In3NAs2 (P3m1), (11-20) surface, 4.0 Å film / r²SCAN+D3(BJ) (remark: doubtful: it includes the strain energy of another functional's geometry) / γ_surf: 0.4 J/m²
NbC (P63/mmc) / PET-MAD-S 1.6 (machine-learned potential) / volume: 13 Å³/atom; vs expt.: NbC (Fm-3m): volume = 11.16 Å³/atom (diffraction)
orthorhombic BaF₂ / PBE / cell length a: 6.811 Å / b lattice parameter: 4.115 Å / c lattice constant: 8.016 Å / density ρ: 5.183 g/cc / average nearest-neighbor distance ⟨dNN⟩: 2.659 Å / minimum distance between any two atoms: 2.637 Å; vs expt.: density = 5.409 g/cm³ (orthorhombic)
GaTe, neutral antisite Ga on the Te sublattice in a sheet, 36 atoms per supercell / HSE06 (remark: doubtful) / VBM depth below vacuum: 4.8 eV
A-type Lu₂O₃ / PBEsol / volume: 12 Å³/atom; vs expt.: Lu2O3 (I213): volume = 13.94 Å³/atom (diffraction)
InBP2 (R3m), (11-20) surface, 7.4 Å film / rSCAN / theoretical lowest direct band-gap energy E_dir: 0.958 eV
2H-TaS₂ (P6₃/mmc, No. 194), nanosheet, 2 ML / optB86b-vdW / work function φ: 6.1 eV; vs expt.: TaS2 (P63/mmc): work function = 5.6 eV
InGaSeTe (R3m, No. 160), nanosheet, 2 ML / HSE06@PBE (remark: doubtful) / VBM depth below vacuum: 5.9 eV
(100)-oriented MnP-type PtGe surface (Pnma, No. 62), 11.5 Å slab / rev-vdW-DF2 / work function φ: 5.0 eV
Ge4S2SeTe (Cm) / PBE (remark: doubtful: it includes the strain energy of another functional's geometry) / ΔHf: -0.2 eV/atom
(010)-oriented GaAl₂As₃ surface (Imm2, No. 44), 12.2 Å slab / HSE06@PBE / theoretical VBM–CBM gap: 1.7 eV
Ni2GaBi (Pmc21) / SevenNet-l3i5 (machine-learned potential) / frequency of the lowest Γ-point optical mode (negative values denote imaginary frequencies): 56.21 cm^-1
(110)-oriented zinc-blende CdSe surface, 10.9 Å slab / PBE / γ_surf: 0.3 J/m²
HfZrW₄ (F-43m, No. 216), neutral W vacancy defect, 24-atom supercell, elemental reference states / optB88-vdW (remark: doubtful: it includes the strain energy of another functional's geometry) / energy of formation: 4.0 eV
(11-20)-oriented Mg₃P₂ surface (P-3m1, No. 164), 8.3 Å slab / PBE0@PBE / CBM depth below vacuum: 2.8 eV
(110)-oriented cubic TiC surface, 6.1 Å slab / PBEsol / work function φ: 3.7 eV; vs expt.: work function = 3.7 eV ((110) face)
(101)-oriented CoNiSi₄ surface (P4/mmm, No. 123), 12.3 Å slab / PBE / N(E) within ~0.2 eV of EF: 0.261 states/eV per atom
Ta5NbN3 (Cm), neutral Nb-on-Ta antisite (site 3 of 3), 27-atom cell / LDA / N(E) within ~0.4 eV of EF: 0.378 states/eV per atom
CaCN₂ (R-3m, No. 166), neutral Cu at an interstitial site, 32-atom supercell, elemental reference states / LDA / energy of formation: 3.5 eV
(110)-oriented W₃Mo₄ surface (C2/m, No. 12), 8.6 Å slab / PBEsol / work function φ: 4.5 eV
ScBiFe₂O₆ (R3, No. 146), substitutional Zr impurity at the Sc site, 1 out of 4 / PBE (remark: not the ground state) / N(E) within ~0.4 eV of EF: 0.294 states/eV per atom / spin polarization ratio near the Fermi energy: -46.69 % / total magnetic moment per cell: 39 μB / largest local magnetic moment (spin contribution): 3.656 μB
HfTiGe₂ (Amm2, No. 38) / MS2 / N(E) within ~0.2 eV of EF: 0.418 states/eV per atom / Fermi velocity averaged over the Fermi surface: 4.159 10⁵ m/s
monoclinic Li₂ZrO₃ / HSE06 / theoretical VBM–CBM gap: 5.5 eV; vs expt.: smallest direct gap = 5.5 eV (powder, UV-vis diffuse reflectance)
HfTiNbN₃ (I4mm, No. 107) / PBEsol / cell length a: 3.093 Å / c lattice constant: 13.17 Å
ScSbSeTe₂ (R3m, No. 160) / LDA (remark: doubtful: it includes the strain energy of another functional's geometry) / ΔHf: -0.8 eV/atom
LaMnSi (P4/nmm, No. 129), substitutional In impurity at the Si site, x_In = 25% / PBE / N(E) within ~0.4 eV of EF: 0.998 states/eV per atom / spin polarization ratio near the Fermi energy: -28.69 % / total magnetic moment per cell: 7.629 μB / largest local magnetic moment (spin contribution): 2.081 μB
BaS (I4/mmm, No. 139), substitutional Sb impurity at the S site, 12.5% Sb-doped, under +1% (001) epitaxial strain / PBEsol / total magnetic moment per cell: 0.907 μB / largest local magnetic moment (spin contribution): 0.232 μB
(11-20)-oriented SnSi₃ surface (P3m1, No. 156), 10.0 Å slab, dangling bonds saturated with H / HSEsol / VBM depth below vacuum: 4.9 eV
In₅AlP₄As₂ (P3m1, No. 156), substitutional Si impurity at the As site (next to 4 In), 1 out of 8 / HSE06+D3(BJ) (remark: doubtful) / total magnetic moment per cell: 0.000 μB / largest local magnetic moment (spin contribution): 0.000 μB
rutile IrO₂, neutral Ir vacancy defect, 24 atoms per supercell / PBEsol / N(E) within ~0.4 eV of EF: 0.540 states/eV per atom
BiSb3Te3Se3, sheet / LDA / VBM depth below vacuum: 5.3 eV
Hf4PdCd (C2/m), (100) surface, 17.8 Å film / PBEsol (remark: doubtful: it includes the strain energy of another functional's geometry) / γ_surf: 3.0 J/m²